r2SCAN+rVV10 predicts that NiTaTe5 (space group Cmcm) has an enthalpy of formation of -0.33 eV/atom.

r2SCAN gives AsPt3Sr (space group P4mm) an enthalpy of formation of -0.79 eV/atom.

r2SCAN gives FeIr3 (space group Pm-3m) an enthalpy of formation of -0.08 eV/atom.

r2SCAN predicts that As4Ca3Ni4 (space group P-6m2) has an enthalpy of formation of -0.63 eV/atom.

In experiments on LuCl3 (C2/m), the formation enthalpy is -986 kJ/mol. r2SCAN+rVV10 gives lutetium chloride (LuCl3) (space group Cmcm) an enthalpy of formation of -2.60 eV/atom.

r2SCAN gives K2Te2Zn (space group Ibam) an enthalpy of formation of -1.05 eV/atom.

r2SCAN+rVV10 predicts that CaSe2Sn (space group R-3m) has an enthalpy of formation of -1.33 eV/atom.

r2SCAN+rVV10 gives Cl6MgRb2Sn (space group P2_1) an enthalpy of formation of -1.96 eV/atom.

r2SCAN+rVV10 gives BrCaN (space group C2/m) an enthalpy of formation of -1.47 eV/atom.

r2SCAN gives PdSi3Y (space group I4mm) an enthalpy of formation of -0.61 eV/atom.

r2SCAN predicts that Al7Hf6 (space group R-3m) has an enthalpy of formation of -0.49 eV/atom.

r2SCAN+rVV10 gives Al2NiY (space group Cmcm) an enthalpy of formation of -0.68 eV/atom.

PBEsol predicts that CuRbSe4Sm2 (space group Cmcm) has an enthalpy of formation of -1.51 eV/atom.

Experimentally, InP (F-43m) has a formation enthalpy of -75 kJ/mol (298 K, thermochemical tables). r2SCAN gives ZB indium phosphide an enthalpy of formation of -0.37 eV/atom.

r2SCAN+rVV10 predicts that Ag3ClS (space group R3m) has an enthalpy of formation of -0.17 eV/atom.

r2SCAN gives Mo2Nb4SnZn (space group Pmmm) an enthalpy of formation of -0.06 eV/atom.

r2SCAN+rVV10 gives CaS4SiSn (space group Pnma) an enthalpy of formation of -1.16 eV/atom.

HSE06 predicts that AcAlGeO6Sr (space group F-43m) has an enthalpy of formation of -2.86 eV/atom.

r2SCAN+rVV10 gives ClIn3Te4 (space group Cm) an enthalpy of formation of -0.57 eV/atom.

HSE06+D3 gives aluminum thiophosphate (AlPS4) (space group P222) an enthalpy of formation of -0.64 eV/atom.

PBEsol predicts that BaNa2O4Si (space group I-42m) has an enthalpy of formation of -2.50 eV/atom.

PBE gives InRhS2 (space group R3m) an enthalpy of formation of -0.38 eV/atom.

r2SCAN predicts that Na3Ge3AsP2 (space group P3m1) has an enthalpy of formation of -0.34 eV/atom.

r2SCAN+U gives YCoO3 (space group R-3c) (no spin) an enthalpy of formation of -2.54 eV/atom.